Q: What does HSE06@PBE give for InP₃O₉ (space group No. 9)?
A: The calculated electronic band gap is 6.66 eV.
Experimentally, InP3O9 (phase not stated) has a band gap of 5.6 eV.

Q: What does r2SCAN give for CsCl-type NiMn (+2% biaxial strain in the (001) plane)?
A: The lowest optical-branch frequency at the BZ center (negative for an imaginary mode) is 250.1 cm^-1.

Q: What does PBE0@PBE give for Sn3Ge3N8 (space group Pm)?
A: The calculated electronic band gap is 2.77 eV.

Task: estimate the SevenNet-0 (machine-learned potential) result for PbTiO₃ (space group No. 38) (on the lattice of PbZrO3).
Answer: lowest optical-branch frequency at the BZ center (negative for an imaginary mode) -195.5 cm^-1

Q: What does EAM (force field) give for Ti₃CuAl₂ (space group No. 10) (+2% biaxial strain in the (001) plane)?
A: The V/N is 16.8 Å³/atom.

Task: estimate the LDA result for a sheet of GeTe (remark: without LO-TO splitting).
Answer: highest phonon wavenumber at q = 0 (without LO–TO splitting) 194 cm^-1

Q: What does r2SCAN give for c-ZrO₂?
A: The enthalpy of formation is -3.75 eV/atom.
As measured, ZrO2 (phase not stated) has a formation enthalpy of -1096.7 kJ/mol.

Q: What does PW91 give for Ba₃SrNb₂O₉ (space group No. 194) (+1.5% uniaxial strain along [1-100])?
A: The calculated electronic band gap is 3.37 eV.

Task: estimate the PBEsol result for ThBi₂ (space group No. 129) (at 4 GPa) (remark: without LO-TO splitting).
Answer: highest phonon wavenumber at q = 0 (without LO–TO splitting) 131 cm^-1

Q: What does PBE+D3(BJ) give for Al₂B₂N₃As (space group No. 160)?
A: The mass per unit volume is 3.927 g/cc, the average nearest-neighbor distance ⟨dNN⟩ is 1.744 Å, the unit cell dimension a is 2.754 Å, the unit-cell edge length c is 37.19 Å and the mean first-shell distance at the As site is 2.178 Å.

Task: estimate the PBEsol result for PbHfO₃ (space group No. 87).
Answer: calculated Eg^dir 2.339 eV
When PbHfO3 (perovskite, Pbam) is measured, the band gap is 3.4 eV (optical measurement).

Q: What does MS2 give for In6N5P (space group P3m1)?
A: The calculated electronic band gap is 0.00 eV.

Task: estimate the HSE06 result for LiAgO (space group F-43m).
Answer: calculated electronic band gap 0.18 eV

Q: What does PET-OMat-S (machine-learned potential) give for Hf₂PdPtGeSi (space group No. 25)?
A: The B0 is 147 GPa.

Task: estimate the r2SCAN result for YYbAl₂O₆ (space group No. 164) (remark: 4f levels left out).
Answer: calculated Eg^dir 4.763 eV

Task: estimate the PBE result for CoP₃ (space group No. 204).
Answer: unit cell dimension a 7.721 Å, mass per unit volume 4.383 g/cc, average nearest-neighbor distance ⟨dNN⟩ 2.223 Å, shortest Co nearest-neighbour distance 2.223 Å and d_max from Co to its first coordination shell 2.223 Å
Experiment gives it a = 7.707 Å (skutterudite, 298 K) and a density of 4.41 g/cm³ (skutterudite, 298 K, X-ray density).